DFT (r2SCAN) predicts that BaIr(PO4)2 (C2/m) has an O 2p orbital occupancy per atom of 5.0 and an oxygen 2p band centre (filled states only, valence band top at zero) of -4.47 eV.
DFT (r2SCAN) gives orthorhombic Y5Ni2In4 (No. 55) an unscreened plasma frequency of 2.89 eV, a square root of the mean-square Fermi velocity of 3.43 ×10⁵ m/s, a ρλ of 22.6 ×10⁻¹⁶ Ω m², a ħω_p,min of 1.64 eV, a max. plasma freq. of 4.06 eV and a resistivity scaling figure of merit ρλ for the best axis of 13.1 ×10⁻¹⁶ Ω m².
DFT (r2SCAN) predicts that Ni2PtSi2 (P4/mbm) has a N(E_F) of 0.13 per eV per atom.
r2SCAN + SOC gives monoclinic C8H8Cd2N16 (No. 14) an energy separation of the spin-split valence bands of 0.00 meV, a k-linear spin-splitting coefficient of the valence band of 0.00 eV Å, a CB spin splitting of 0.00 meV and a conduction band spin splitting parameter α_c of 0.00 eV Å.
r2SCAN+U gives monoclinic KCuPuBr5 (No. 15) a convex hull distance ΔE_hull of 46 meV atom⁻¹ and a calculated density of 4.49 g/cm3.
r2SCAN+U gives TlCuAlF6 (C2) an enthalpy of formation of -2.78 eV atom⁻¹.
DFT (r2SCAN) predicts that Na3ZnB5O10 (P21/c) has a distance between the nearest boron and oxygen atoms of 1.33 Å, a distance between the nearest zinc and oxygen atoms of 1.93 Å and a distance between the nearest sodium and oxygen atoms of 2.27 Å.
DFT (r2SCAN) gives orthorhombic Pt5Zn2Si (No. 55) an EFG V_zz (Zn) of 2.94 ×10²¹ V/m², an EFG asymmetry parameter η at the Zn site of 0.01, a Zn NQCC (absolute value) of 8.68 MHz, a highest pure quadrupole resonance frequency of zinc of 2.61 MHz, an EFG V_zz (Si) of 3.53 ×10²¹ V/m² and an EFG asymmetry parameter η at the Si site of 0.34.
DFT (r2SCAN) gives orthorhombic La4Rh3Pt (No. 25) an average interband contribution to Im(ε) in the 800–2500 nm range of 31.
r2SCAN+rVV10 predicts that trigonal Ra2SrN2 (No. 164) has a spectral reflectance R(λ) at 450 nm of 32 %, a spectral reflectance R(λ) at 550 nm of 23 %, a spectral reflectance R(λ) at 633 nm of 39 % and a spectral reflectance R(λ) at 650 nm of 42 %.
In the lab, Ge3N4 (P63/m) shows a bulk modulus of 218 GPa (β). In the lab, Ge3N4 (Fd-3m) shows a shear modulus of 188 GPa (laser ultrasonics). In the lab, Ge3N4 (hexagonal) shows a density of 5.25 g/cm³ (powder, 298 K). DFT (r2SCAN) gives β-Ge3N4 (P63/m) an elastic shear modulus of 87.9 GPa, a modulus of elasticity of 230 GPa, a lateral contraction ratio ν of 0.31, a calculated density of 5.27 g/cm3, an inverse volume compressibility of 199 GPa and a universal elastic anisotropy (A_U) of 0.51.
r2SCAN+rVV10 predicts that triclinic C11H12ClNO4 (No. 2) has a Cl NQCC (absolute value) of 7.36 MHz and a highest pure quadrupole resonance frequency of chlorine of 4.20 MHz.
r2SCAN+U predicts that K2AgNpCl8 (P2/m) has an atomic volume of 31.2 Å3/atom.
DFT (r2SCAN) predicts that the 193Ir Mössbauer parameters of tetragonal CaIrGa5 (No. 123) has an Ir Mössbauer shift δ (w.r.t. Ir metal) of 0.13 mm/s.
DFT (r2SCAN) gives Pd4Sn (Fdd2) a (ρλ)_max (worst transport axis) of 14.0 ×10⁻¹⁶ Ω m².
r2SCAN shifted to the HSE06 gap gives orthorhombic YSc2N3 (No. 71) a n (E ∥ a, λ = 589 nm) of 3.25, a refractive index for 589 nm light polarised parallel to the b-axis of 3.44 and a RI at 589 nm (along c) of 3.31.
hybrid DFT (HSE06) gives cubic NiInSb (No. 216) a theoretical E_g of 0.00 eV.
DFT (r2SCAN) predicts that hexagonal Zr2NiP2 (No. 194) has an ε_2^inter(3 eV) of 14 and an ε_2^inter(5 eV) of 9.2.
DFT (r2SCAN) gives WRu3 (I4/mmm) a bulk modulus B_0 of 332 GPa.
r2SCAN+rVV10 predicts that C8H8ClCuN2 (P-1) has an effective mass of holes in the [011] direction of 1.3 m_0 and a hole effective mass at 6° from the a* axis of 43 m_0.
DFT (r2SCAN) predicts that monoclinic LaAgGe2S6 (No. 15) has a m_e* of 0.87 m_0.
DFT (r2SCAN) predicts that monoclinic La5Pd2Pt5 (No. 12) has a (ρλ)_max (worst transport axis) of 28.3 ×10⁻¹⁶ Ω m².
DFT (r2SCAN) gives rhombohedral Na4GaRh3S8 (No. 166) an atomic volume of 17.8 Å3/atom.
r2SCAN+rVV10 predicts that trigonal Pa2PI2 (No. 164) has a spectral reflectance R(λ) at 450 nm of 31 %, a spectral reflectance R(λ) at 550 nm of 23 %, a spectral reflectance R(λ) at 633 nm of 28 % and a spectral reflectance R(λ) at 650 nm of 28 %.